Simulation summary

Within MS2, monoclinic LaPd₂In₂ (P2₁/m, No. 11) is found to have an average volume per atom of 23 Å³ per atom.
Within r2SCAN+rVV10, triclinic Sc₁₁Nb₃O₂₄ (P1, No. 1) is found to have an average volume per atom of 11 Å³ per atom.
SbSiTe3 (R-3) was studied in vdW-DF-cx, where its average volume per atom equals 31 Å³ per atom.
Within DFT (r2SCAN), orthorhombic Ca₃Cu₄ (Immm, No. 71) is found to have an average volume per atom of 22 Å³ per atom.
monoclinic Na₂CrF₄ (P2₁/c, No. 14) was studied in r2SCAN+U, where its average volume per atom equals 13 Å³ per atom. Experiment gives it a volume of 12.92 Å³/atom (diffraction).
hexagonal perovskite derivative Ba₇Nb₄MoO₂₀ was studied in hybrid DFT (HSE06), where its average volume per atom equals 15 Å³ per atom.
Sr3Ir (R-3) was studied in r2SCAN+rVV10, where its average volume per atom equals 42 Å³ per atom.
Within DFT (r2SCAN), rhombohedral Na₃Pd₄H₉ (R-3m, No. 166) is found to have an average volume per atom of 10 Å³ per atom.
Sc3Ni2Ga9 (Immm) was studied in r2SCAN+rVV10, where its average volume per atom equals 16 Å³ per atom.
trigonal CaZn₄O₅ (P3m1, No. 156) was studied in DFT (r2SCAN), where its average volume per atom equals 13 Å³ per atom.
Within DFT (r2SCAN), MgZrF6 (Fm-3m) is found to have an average volume per atom of 16 Å³ per atom.
trigonal Sc₂NH (P3m1, No. 156) was studied in DFT (r2SCAN), where its average volume per atom equals 12 Å³ per atom.
orthorhombic ZrIrSi (Pnma, No. 62) was studied in DFT (LDA), where its average volume per atom equals 16 Å³ per atom.
Within DFT (r2SCAN), paraelectric LaGeBO₅ is found to have an average volume per atom of 12 Å³ per atom. Measurements on LaGeBO5 (P31) find a volume of 12.23 Å³/atom (diffraction).
Within DFT (r2SCAN), orthorhombic Zr₃SiN (Cmcm, No. 63) is found to have an average volume per atom of 17 Å³ per atom.
Within DFT (r2SCAN), orthorhombic La₅Ni₂Al₃ (Cmcm, No. 63) is found to have an average volume per atom of 26 Å³ per atom.